Simulation summary

At the r2SCAN meta-GGA level, perovskite KNiF3 [Pm-3m] shows a formation energy of -2.6 eV atom⁻¹.
At the r2SCAN meta-GGA level, MgZn2O3 [Imm2] shows a computed bandgap of 2.0 eV. In experiments on MgZn2O3 (alloy, P63mc), the band gap is 3.99 eV (film, optical transmission).
At the r2SCAN meta-GGA level, monoclinic Ga2O3 shows a theoretical density of 5.93 g/cm3, a ΔE vs. competing phases of -343 meV/atom and an atomisation energy per atom of 4.93 eV atom⁻¹. Experiment gives it a density of 5.88 g/cm³ (beta) and a cohesive energy of 4.94 eV per atom (heats of formation).
At the r2SCAN meta-GGA level, LiMnSiO4 [P212121] shows a formation energy of -2.5 eV atom⁻¹.
According to r2SCAN meta-GGA, AlN [F-43m] has a formation energy of -1.6 eV atom⁻¹. Measurements on AlN (P63mc) find a formation enthalpy of -1.648 eV/atom (298.15 K).
According to py-sc-fermi, ordered Mg0.75Zn0.25O [Pm-3m] (density: 18, kelvin: 300, masses: electron 0.3 hole 6.54) has a log10 of the free hole concentration in cm⁻³ at room temperature of 12.7.
According to DFT (PBEsol), cubic SrVO3 [Pm-3m] has an energy cost of moving an electron between two ions divided by the hopping broadening of its orbitals of 0.91.
At the G0W0 from r²SCAN level, zinc-blende ZnSe (start: r²SCAN) shows a minimum over k of Ec(k) − Ev(k) in r2SCAN-based G0W0 of 2.78 eV and a smallest vertical gap minus band gap by single-shot GW on r2SCAN orbitals of 0.00 eV. As measured, it has a band gap of 2.67 eV (300 K, direct).